compound  symmetry  case  experiment  functional  remark  result
InGaZnO₄  R3m  Cr_{In} defect, 1 in 4  -  GGA-PBEsol  -  substitution energy E_sub -0.36 eV
ScIn₃GaN₅  R3m  -  -  GGA-PBEsol  without LO-TO splitting  ω_max(Γ) 670 cm-1
Cd₂HgO₃  R3̄m  (101̄0)-oriented surface, 4.9 Å film  -  r²SCAN  -  N(E) within ~0.2 eV of E_F 0.222 states/eV per atom
6H-BaRuO₃  -  Au_{Ru} defect (site 2 of 2), 1 in 6  -  vdW-DF2  doubtful: it includes the strain energy of another functional's geometry  substitution energy E_sub 3.30 eV
Nb₂WSi₂  P4/mbm  (101)-oriented surface, 9.3 Å film  -  r2SCAN+SOC  -  work function φ 3.98 eV
In₈Sn₃  C2/m  (110)-oriented surface, 8.7 Å film  -  WC  doubtful: it includes the strain energy of another functional's geometry  surface energy σ 0.47 J/m2
HfTiN  C2/m  (001) surface, 9.7 Å film  -  SevenNet-l3i5 (machine-learned potential)  -  surface energy σ 1.13 J/m2
wurtzite AlSb  -  -  AlSb (F-43m): volume = 28.86 Å³/atom (diffraction)  PBEsol0  -  average volume per atom 28.7 Å3/atom